Simulation summary

Crystal; Space group; System; Functional; Calculated energy gap [eV]; observed
hexagonal Ir₃Ni(11-20) slab; P-6m2, no. 187; 6.7 Å film; HSE06; 0.0; -
BaAg4Zn4; I4/m; (101) surface, 8.1 Å film; HSE06; 0.0; -
CaAuZn3; Cmcm; (110) surface, 10.2 Å film; HSE06; 0.0; -
tetragonal TiAgAl₂(110) slab; P4mm, no. 99; 6.3 Å film; MS-B86bl; 0.0; -
tetragonal ordered TiIn₀.₅Ga₀.₅; P4/mmm, no. 123; -; r²SCAN-L; 0.0; -
trigonal BaMgInGa₃; P3m1, no. 156; -; optB86b-vdW; 0.0; -
rhombohedral ordered ZnS₀.₇₅Te₀.₂₅; R3m, no. 160; -; HSE06; 1.1; -
monoclinic IrBiSb(100) slab; P2₁/c, no. 14; 18.3 Å film; TASK; 0.0; -
monoclinic AuSnSbTe₃; P2₁/m, no. 11; -; HSE06; 0.6; -
In5N2As2Sb; R3m; (11-20) surface, 8.0 Å film; HSE06; 0.5; -
Nb3Br8; P-3m1; -; HSE06+D3(BJ); 0.0; Nb3Br8 (layer-dimerized low-temperature phase, R-3m): optical gap 0.37 eV (single crystal, FTIR transmission spectroscopy)
LuPtP; P-6m2; (11-20) surface, 4.1 Å film; r²SCAN+SOC; 0.0; -
tetragonal LaRhNiSnSb(100) slab; P4/nmm, no. 129; 8.8 Å film; HSE12s+SOC; 0.0; -
orthorhombic PbClBr(110) slab; Pnma, no. 62; 3.9 Å film; HSEsol; 4.1; -
RuRh2; P-3m1; (11-20) surface, 5.3 Å film; r2SCAN; 0.0; -
LaTiIr2Ga; I-4m2; (100) surface, 6.1 Å film; PBEsol; 0.0; -